In2Ga3YN6 (P3m1), +1.5% biaxial strain in the (0001) plane by PET-MAD-S 1.6+D3(BJ) (machine-learned potential) -> strain energy E_s 5.083 meV per atom, mean biaxial stress (tension positive) 3.853 GPa
SnGe3O8 (P2), -1% uniaxial strain along [001] by GGA-PBEsol -> effective mass of electrons 0.20 mₑ
AlAs3GaIn (P3m1) by optB88-vdW -> E_f -0.37 eV per atom
Al2CMgSi (P3m1), at 3 GPa by r²SCAN -> lattice parameter a 3.693 angstrom, lattice constant c 6.195 angstrom, density 2.687 g/cm³, mean nearest-neighbour distance 2.254 angstrom, mean distance between the silicon site and the 7 closest atoms 2.523 angstrom
wurtzite MgS (P63mc), started as Cmc21 by TPSS (remark: doubtful: it includes the strain energy of another functional's geometry) -> ΔE relative to the B1 phase 66.99 meV per atom
Fe2PtNi (Cmmm) by LAK -> total magnetic moment per atom 1.78 μB/atom
BaVO2S (Pmm2), no spin by GGA-PBEsol -> lattice parameter a 3.737 angstrom, b 4.490 angstrom, lattice constant c 5.015 angstrom, density 4.979 g/cm³, mean nearest-neighbour distance 2.119 angstrom
Co3Fe4Ni (Im-3m), uniaxially strained by +2% along [111] by MEAM (force field) -> V/N 11.7 A^3/atom
Cs2I6LiSb (Fm-3m), at 1.5 GPa by HSE -> calculated minimum direct band gap 2.768 eV
3C-SiC (F-43m) by GGA-PBE -> energy per atom referenced to form 1 in space group P63mc 0.37 meV per atom
SnS (tin monosulfide), 2D form by vdW-DF2 -> IP 4.76 eV
InAlN2 (P3m1) by GGA-PBEsol -> θ_D from elastic constants 528.7 K
Re2Si (I4/mmm) by PET-OMAD-S (machine-learned potential) -> lowest Γ-point phonon frequency excluding acoustic modes (imaginary reported as negative) 167.4 1/cm
NbW3Se8 (Imm2), -1% biaxial strain in the (010) plane by PBE+D3(BJ) -> V/N 19.8 A^3/atom
TaMo3As4 (P-6m2), +2% uniaxial strain along [0001], other dimensions held by GGA-PBE -> mean nearest-neighbour distance 2.597 angstrom, minimum first-shell distance around Ta 2.625 angstrom, longest Ta bond length in the first coordination shell 2.625 angstrom
β-LiAl (Fd-3m) by GGA-PBEsol (remark: without LO-TO splitting) -> maximum zone-center phonon frequency (no LO-TO splitting) 370 1/cm
Al3Cu (P4/mmm) by r²SCAN -> DOS near E_F (about ±0.2 eV) 0.281 states/eV per atom, avg. Fermi velocity v_F 10.66 10⁵ m/s, Voigt–Reuss–Hill shear modulus 60.74 GPa, VRH-averaged elastic modulus E 153.0 GPa, relative energy vs. the C2/m polymorph -47.48 meV per atom, VRH Poisson's ratio 0.259
wurtzite indium bismuthide by GGA-PBE -> c44 11.22 GPa, VRH Poisson's ratio 0.306, polycrystalline longitudinal elastic wave velocity v_l 2.694 km/s, transverse sound velocity v_t of the polycrystalline aggregate 1.425 km/s, θ_D from elastic constants 138.4 K; vs measured: InBi (P4/nmm): Debye temperature = 139.8 K (calorimetric, low-temperature specific heat)
GaIn3Te4 (I422), -3% isotropic strain within the (110) plane by DFT-LDA -> strain energy E_s 13.93 meV per atom, mean biaxial stress (tension positive) -2.755 GPa
CuGaSSe (Cc), +1.5% isotropic strain within the (001) plane by GGA-PBE -> V/N 21.1 A^3/atom
GeSi2Sn (Pmm2), -2.4% isotropic strain within the (001) plane by SevenNet-l3i5 (machine-learned potential) -> V/N 23.9 A^3/atom
AgAu2In (F-43m), lattice fixed to that of AgCu2In by GGA-PBEsol -> DOS near E_F (about ±0.2 eV) 0.230 states/eV per atom, avg. Fermi velocity v_F 14.66 10⁵ m/s
Al3Fe (Pm-3m) by rev-vdW-DF2 (remark: doubtful) -> DOS near E_F (about ±0.2 eV) 0.722 states/eV per atom, avg. Fermi velocity v_F 3.773 10⁵ m/s
Sr2ScMnO5F (Pmmm) by MACE-MPA-0 (machine-learned potential) (remark: not the ground state) -> lowest Γ-point phonon frequency excluding acoustic modes (imaginary reported as negative) -65.07 1/cm